Simulation summary

According to hybrid DFT (HSE06), a Ni-for-Cu substitution (site 3 of 3) in AlCu4Ge3Sr2 [#21] (1 in 12) has a substitution energy E_sub of -0.4 eV.

According to BLYP, the (11-20) surface plane of AgBaF6 [#166] (3.8 Å film) has a γ_surf of 0.2 J/m².

At the hybrid DFT (HSE06) level, Ga6HfNi6 [#12] shows a density of states within about 0.4 eV of the Fermi energy of 0.422 states/eV per atom.

According to DFT-PBEsol, Ge3Hf4Mo [#140] has a density of states within about 0.4 eV of the Fermi energy of 0.542 states/eV per atom.

At the r²SCAN+rVV10 level, the (101) surface of TiBi2 [I4/mcm] (4.5 Å film) shows an E_vac − E_F of 4.2 eV.

At the WC level, Ni substituting for Al in NiAs-type AlP [P63/mmc] (1 in 18) shows a density of states within about 0.4 eV of the Fermi energy of 0.225 states/eV per atom.

At the hybrid DFT (HSE06) level, the (10-10) surface plane of Al3CuGe2Y3 [#189] (18.1 Å film) (remark: doubtful: it includes the strain energy of another functional's geometry) shows a γ_surf of 1.2 J/m².

According to DFT-PBEsol, a Pt-for-Au substitution (site 2 of 2) in Au3MoPd12 [#123] (1 in 6) has a density of states within about 0.4 eV of the Fermi energy of 1.160 states/eV per atom.

At the DFT-PBEsol level, BaPtSiSr [#160] shows an enthalpy of formation of -0.7 eV/atom.

At the hybrid DFT (HSE06) level, a Co-for-Si substitution in X1-LSO (1 in 4) (remark: doubtful) shows a calculated widest gap in the density of states around E_F of 2.531 eV. Experiment gives undoped Lu2SiO5 (C2/c) an optical gap of 6.6 eV (8 K).

At the DFT (r2SCAN) level, the (010) surface of InGa2P2Sb [Imm2] (8.2 Å film) shows a calculated minimum vertical band gap of 0.585 eV.

According to DFT (LDA), N4Ti2Zr [#63] (remark: doubtful: it includes the strain energy of another functional's geometry) has an enthalpy of formation of -1.9 eV/atom.

At the DFT (r2SCAN) level, the (100) surface of GaBi2 [I4/mmm] (9.3 Å film) shows a density of states within about 0.2 eV of the Fermi energy of 0.439 states/eV per atom.

At the HISS level, a Hg-for-In substitution in InMgSc2 [#123] (1 in 8) shows a density of states within about 0.4 eV of the Fermi energy of 0.449 states/eV per atom.

According to LDA (VWN), the (111) surface plane of L12 titanium trialuminide (6.8 Å film) (remark: doubtful: it includes the strain energy of another functional's geometry) has a γ_surf of 1.3 J/m².

According to DFT (r2SCAN), Ge2Ni9Sc [#123] has a lattice parameter a of 3.599 Å and a c of 10.62 Å.